PET-OMat-S (machine-learned potential) predicts that monoclinic W3Mo2 (space group C2/m) has a formation energy per atom of -0.01 eV atom⁻¹. DFT (PBEsol) gives an As-for-Se substitution (AsSe) in tetragonal Y2CdSe4 (space group I41/amd) (site fraction 1/16) (remark: doubtful) a M_tot per cell of 0.221 μB and a largest atomic spin magnetic moment of 0.058 μB. PW91 gives the (010) facet of orthorhombic TiVO4 (space group Cmmm) (slab thickness = 13.2 Å) a work function of 5.47 eV. HSE06@PBE gives the (110) facet of NaCl-type MgSe (slab thickness = 7.8 Å) an E_vac − E_CBM of 3.57 eV. DFT (PBE) gives the (100) surface of LaAgOS (space group P4/nmm) (4.1 Å film) an average distance from each atom to its closest neighbor of 2.385 Å, an extent of the slab's atomic coordinates along the surface normal of 2.612 Å and a shortest interatomic distance of 2.241 Å. DFT (PBEsol) predicts that the (10-10) surface of NbSiC2 (space group P63mc) (5.5 Å film) has an E_vac − E_CBM of 4.98 eV. DFT-LDA predicts that the (11-20) facet of rhombohedral HgMgTe2 (space group R3m) (slab thickness = 9.2 Å) (remark: doubtful: it includes the strain energy of another functional's geometry) has a γ_surf of 0.33 J m⁻². DFT (PBEsol) predicts that tetragonal W2Mo (space group I4/mmm) has an average volume per atom of 15.6 Å3/atom. LDA (VWN) predicts that the (010) facet of monoclinic RhSi (space group P21/c) (slab thickness = 9.2 Å) (remark: doubtful: it includes the strain energy of another functional's geometry) has a γ_surf of 2.17 J m⁻². HSE06@PBE predicts that BaAg2S2 (space group P-3m1) has a calculated min. direct gap of 1.898 eV. PET-MAD-S 1.6 (machine-learned potential) predicts that Hf2ZrC3 (space group Immm) has an average volume per atom of 12.7 Å3/atom. PBE+D3(BJ) predicts that the (10-10) facet of trigonal LuF3 (space group P-3m1) (slab thickness = 9.9 Å) has a calculated electronic band gap of 6.52 eV. DFT (PBEsol) predicts that monoclinic CoNiAl5 (space group Cm) has a unit-cell parameter a of 8.706 Å, a unit cell dimension b of 2.779 Å, a lattice parameter c of 7.907 Å, a ρ_calc of 4.388 g/cc, an average distance from each atom to its closest neighbor of 2.504 Å and a ∠(a, c) of the conventional cell of 92.59 deg. DFT (PBE) predicts that the (001) facet of tetragonal rutile VO2 (slab thickness = 7.1 Å) has a work function of 4.82 eV. Measurements on VO2 (P21/c) find a work function of 4.81 eV. PBE+D3(BJ) gives a neutral Se vacancy (VSe) (site 7 of 7) in trigonal W4Se7Te (space group P3m1) (36 atoms/cell) a calculated widest band gap in the vicinity of the Fermi level of 0.549 eV and a calculated HOMO-LUMO gap of 0.549 eV. SevenNet-l3i5 (machine-learned potential) gives the (010) facet of orthorhombic TiTaAl4 (space group Amm2) (slab thickness = 7.9 Å) a γ_surf of 1.76 J m⁻². DFT (PBE) predicts that wurtzite AlP has an average ε∞ of 8.200. Experiment gives AlP (F-43m) an electronic permittivity of 7.5 (300 K). WC predicts that a film with its surfaces parallel to the (010) planes of YScInN3 (slab thickness of about 7 Å, indexed in the ordered cell, Y atoms nearest the surface replaced with La) has an ionization energy of 3.24 eV. DFT (PBEsol) predicts that a neutral In vacancy (4-fold site) in InAlO3 (space group Cm) (30-atom cell, from the pure elements) has a ΔEf of 7.35 eV. DFT (PBE) gives a Br-for-O substitution (BrO) in α-quartz GeO2 (site fraction 1/18) (remark: doubtful) a substitution energy of 3.85 eV. rev-vdW-DF2 gives GeSb2SeTe3 (space group R3m) (remark: doubtful: the gap is so narrow that the bands may be inverted) a CBM effective mass of 0.12 m_0. DFT-LDA predicts that an Al-for-Mg substitution (AlMg) (next to 1 S and 3 Te) in trigonal Mg3S2Te (space group P3m1) (site fraction 1/12) has a calculated widest band gap in the vicinity of the Fermi level of 1.287 eV and a calculated HOMO-LUMO gap of 0.000 eV. PET-OMAD-S (machine-learned potential) predicts that a neutral Zr vacancy (VZr) in MgCu2-type ZrW2 (24-atom host supercell, W-rich regime) has a ΔEf of 5.10 eV. r2SCAN meta-GGA gives the (010) facet of orthorhombic InSe (space group Pnnm) (slab thickness = 11.1 Å) a work function of 4.41 eV. In experiments on InSe (R3m), the work function is 4.5 eV ((001) face, XPS secondary-electron cutoff). DFT (PBE) predicts that a neutral Al vacancy in Ti2GaAl (space group Cmmm) (32-atom cell) has an electronic density of states near the Fermi level (within about 0.4 eV) of 0.878 states/eV per atom. DFT (PBEsol) gives the (001) facet of orthorhombic RuNi2Si6 (space group Immm) (slab thickness = 11.6 Å) an average distance from each atom to its closest neighbor of 2.348 Å, an extent of the slab's atomic coordinates along the surface normal of 9.882 Å and a shortest interatomic distance of 2.310 Å. DFT (PBEsol) predicts that a Pt-for-Ni substitution (PtNi) in cubic NiTi2 (space group Fm-3m) (site fraction 1/8) has an electronic density of states near the Fermi level (within about 0.4 eV) of 1.549 states/eV per atom, a M_tot per cell of 0.022 μB and a largest atomic spin magnetic moment of 0.001 μB. r2SCAN meta-GGA gives a Pt-for-Ni substitution (PtNi) in orthorhombic YNiC2 (space group Amm2) (site fraction 1/8) a unit-cell parameter a of 3.609 Å, a unit cell dimension b of 4.516 Å, a lattice parameter c of 6.062 Å, an average nearest-neighbor distance at the 4-coordinate dopant site of 2.072 Å and a per-atom volume change ΔV/V0 of 1.916 %. PET-MAD-S 1.6 (machine-learned potential) predicts that tetragonal Ga2Al3PAs4 (space group I-4m2) has a formation energy per atom of -0.57 eV atom⁻¹. DFT (PBEsol) predicts that Pb substituting for Na (site 3 of 3) in Na3Li2ReO6 (space group C2) (1 in 9) has a M_tot per cell of 0.999 μB and a largest atomic spin magnetic moment of 0.304 μB. DFT-LDA gives a Bi-for-Os substitution (BiOs) in double perovskite Ba2LiOsO6 (site fraction 1/4) (remark: doubtful) an electronic density of states near the Fermi level (within about 0.4 eV) of 0.165 states/eV per atom. DFT (PBEsol) predicts that a neutral Ti vacancy (VTi) (site 2 of 2) in monoclinic BaSrTi2O6 (space group Cm) (30-site supercell, all Δμ = 0 relative to the elemental phases) has a ΔEf of 14.95 eV.